Calculated properties

- tetragonal HfVO4 (P-42_1m, #113), superlattice period 2 + 2: PET-OMat-S (machine-learned potential) K_0 214 GPa
- monoclinic Hf2SnSiO8 (Pc, #7), superlattice period 2 + 2: PBE volume 11.5 Å3/atom
- tetragonal Fe2CuNi (P4/mmm, #123): PBE volume 11.6 Å3/atom
- trigonal ordered Cd0.5Hg0.5Se (P3m1, #156), superlattice period 1 + 1: HSE06 computed VBM–CBM gap 0.31 eV
- In2Ga2P2SbAs (Pmm2), 1 + 1 superlattice: revPBE+D3(BJ) (remark: doubtful: it includes the strain energy of another functional's geometry) E_f -0.12 eV per atom
- Co4Mn2TiSb (P4/mmm), 1 + 1 superlattice: PET-OMat-S (machine-learned potential) G_VRH 83.21 GPa, E_Hill 211.2 GPa, ν (Hill average) 0.269, longitudinal acoustic velocity (polycrystalline average) 5.660 km s⁻¹, v_t (polycrystal) 3.182 km s⁻¹, Debye temperature from elastic constants 448.1 K
- zirconium(IV) telluride, free-standing 2D crystal, 2L, parallel, top-layer Te over bottom-layer Zr: PBE+D3(BJ) average DOS within approximately ±0.2 eV of the Fermi level 0.320 states/eV per atom, interlayer binding energy E_b of the two sheets 0.440 J m⁻²
- tetragonal CoNiSi4 (P4/mmm, #123), superlattice period 1 + 1: PBEsol average DOS within approximately ±0.4 eV of the Fermi level 0.198 states/eV per atom
- bcc elemental iron: PBE D_calc 8.194 g cm⁻³, avg. NN distance r_NN 2.450 Å, lattice constant a 2.829 Å, average bond length from Fe to its 8 closest atoms 2.450 Å; vs expt.: density = 7870 kg/m³, or 7.87 g/cm³ (at STP), a = 2.86 Å (α, bcc, 293 K)
- indium(II) telluride, free-standing 2D crystal, double layer, interlayer rotation 180°, Te at the In top site: HSE03 computed direct band gap 1.556 eV
- tetragonal BaSrZrSnO6 (P4/mmm, #123), superlattice period 2 + 2: PBE computed VBM–CBM gap 1.86 eV
- orthorhombic CoCuAlAs (Pmn2_1, #31): PBE D_calc 6.673 g cm⁻³, avg. NN distance r_NN 2.360 Å, lattice constant a 3.184 Å, b lattice parameter 5.943 Å, c 5.903 Å, average bond length from Al to its 8 closest atoms 2.626 Å
- ZrSSe (I212121): HSE06 computed VBM–CBM gap 2.55 eV; vs expt.: ZrSSe (alloy, P-3m1): band gap = 1.32 eV (optical absorption)
- monoclinic Mg3Zn3SSe5 (Cm, #8), superlattice period 2 + 2: r²SCAN volume 23.8 Å3/atom
- zinc thioindate, free-standing 2D crystal, bilayer, one layer rotated by 180°, S over deeper-lying S: PBE+D3(BJ) interlayer binding energy E_b of the two sheets 0.510 J m⁻²
- NiBr2, sheet: PBE+D3(BJ) EA 5.15 eV
- KLiTaNbO6 (R3), 1 + 1 superlattice: r²SCAN+D3(BJ)-ATM volume 12.4 Å3/atom
- ScGaO3 (P63/mmc): PBE volume 11.4 Å3/atom
- GaInO3 (Cm): PBEsol volume 12.0 Å3/atom; vs expt.: GaInO3 (P63/mmc): volume = 11.42 Å³/atom (diffraction)
- tetragonal KLaTi2O6 (P4/mmm, #123): HSE06 computed VBM–CBM gap 3.33 eV
- monoclinic Sc2TaNbAuAg (Cm, #8), superlattice period 2 + 2: PBEsol average DOS within approximately ±0.4 eV of the Fermi level 0.750 states/eV per atom
- tetragonal In4P2SbAs (P-4m2, #115), superlattice period 2 + 2: WC computed VBM–CBM gap 0.00 eV
- In2MgZnSi2N6 (P1), 1 + 1 superlattice: PET-OMat-S+D3(BJ) (machine-learned potential) G_VRH 85.41 GPa, E_Hill 217.8 GPa, Γ-point frequency of the computational cell's topmost phonon branch 873.0 cm^-1, ν (Hill average) 0.275, longitudinal acoustic velocity (polycrystalline average) 7.203 km s⁻¹, v_t (polycrystal) 4.014 km s⁻¹
- TiTe2, sheet, two layers, turned 180°, Te over a deeper Te: PBE+D3(BJ) average DOS within approximately ±0.2 eV of the Fermi level 0.490 states/eV per atom, interlayer binding energy E_b of the two sheets 0.549 J m⁻²
- MoSeTe, free-standing 2D crystal, bilayer, 0° twist, Te at the hollow site: r²SCAN (remark: doubtful) EA 4.94 eV
- orthorhombic TiSnO4 (Cmmm, #65), superlattice period 3 + 3: PBEsol average bond length from Sn to its 6 closest atoms 2.064 Å
- SnS2, sheet, two layers, turned 180°, S over Sn: MS2 VBM depth below vacuum 7.01 eV
- ZrTiNbN3 (P3m1): PBEsol E_f -1.66 eV per atom
- Al2GeI2, free-standing 2D crystal, 2L, parallel orientation, I eclipsing I: PBE+D3(BJ) lattice constant a 3.874 Å, avg. NN distance r_NN 2.741 Å, out-of-plane distance between the outermost atoms 17.03 Å, vertical separation of the two layer centers 10.54 Å
- A-type yttrium sesquioxide (P-3m1, #164): PBEsol volume 13.2 Å3/atom; vs expt.: Y2O3 (Ia-3): volume = 14.91 Å³/atom (diffraction)
- tungsten(IV) selenide, free-standing 2D crystal, 2L, parallel, top-layer Se over bottom-layer W: r²SCAN computed direct band gap 1.683 eV
- hexagonal RuOs (P-6m2, #187), superlattice period 1 + 1: PW91 average DOS within approximately ±0.4 eV of the Fermi level 0.739 states/eV per atom